DFT results

distorted rutile MoO2, (011) slab | r2SCAN meta-GGA | E_vac − E_F: 5.3 eV [measured: MoO2 (P21/c): work function 5.9 eV (photoemission spectroscopy)]
tetragonal Al6CuFe2Pd3 (P4/mmm), (112) slab | r2SCAN meta-GGA | E_vac − E_F: 4.5 eV
triclinic Pd13S2 (P-1), (010) slab | r2SCAN meta-GGA | E_vac − E_F: 5.0 eV
Au (Fm-3m), (111) surface | r2SCAN meta-GGA | E_vac − E_F: 5.2 eV [measured: work function 5.31 eV ((111) face)]
tetragonal LuRu4Sn2Ta (P4/mmm), (113) slab | r2SCAN meta-GGA | E_vac − E_F: 4.2 eV
monoclinic GePdSc2 (P21/m), (100) slab | r2SCAN meta-GGA | E_vac − E_F: 3.4 eV
rhombohedral Fe3RuY2 (R-3m), (01-15) slab | r2SCAN meta-GGA | E_vac − E_F: 3.4 eV
MnCoB (Pnma), (102) surface | r2SCAN meta-GGA | E_vac − E_F: 3.9 eV
tetragonal Hf5Zn4 (I4/mmm), (101) slab | r2SCAN meta-GGA | E_vac − E_F: 4.0 eV
Ta3O (R-3c), (11-26) surface | r2SCAN meta-GGA | E_vac − E_F: 4.0 eV
orthorhombic Ni2Pd4Sc (Cmmm), (171) slab | r2SCAN meta-GGA | E_vac − E_F: 4.5 eV
tetragonal MnSi (P4/mmm), (112) slab | r2SCAN meta-GGA | E_vac − E_F: 4.3 eV
V3Se4 (P63/m), (12-31) surface | r2SCAN meta-GGA | E_vac − E_F: 5.0 eV
tetragonal CoY (I41/amd), (100) slab | r2SCAN meta-GGA | E_vac − E_F: 3.2 eV
tetragonal CFeSc (P42/mmc), (201) slab | r2SCAN meta-GGA | E_vac − E_F: 3.4 eV
tetragonal Ir2O6W (P42/mnm), (211) slab | r2SCAN meta-GGA | E_vac − E_F: 5.8 eV
orthorhombic HMn2Rh2 (Cmce), (010) slab | r2SCAN meta-GGA | E_vac − E_F: 4.5 eV
hexagonal Hf5MnSb3 (P63/mcm), (11-20) slab | r2SCAN meta-GGA | E_vac − E_F: 4.2 eV
hexagonal N2W (P63/mmc), (0001) slab | r2SCAN meta-GGA | E_vac − E_F: 6.7 eV
SmGdCrNiSi4 (Pmmn), (105) surface | r2SCAN meta-GGA | E_vac − E_F: 4.0 eV
hexagonal Cr5Si3, (10-11) slab | r2SCAN meta-GGA | E_vac − E_F: 4.3 eV
hexagonal Mn2Nb (P63/mmc), (21-30) slab | r2SCAN meta-GGA | E_vac − E_F: 4.0 eV
orthorhombic Al5FeRhRu2 (Cmcm), (010) slab | r2SCAN meta-GGA | E_vac − E_F: 3.1 eV
tetragonal AsAuBi2Th4 (P4/mmm), (201) slab | r2SCAN+rVV10 | E_vac − E_F: 3.5 eV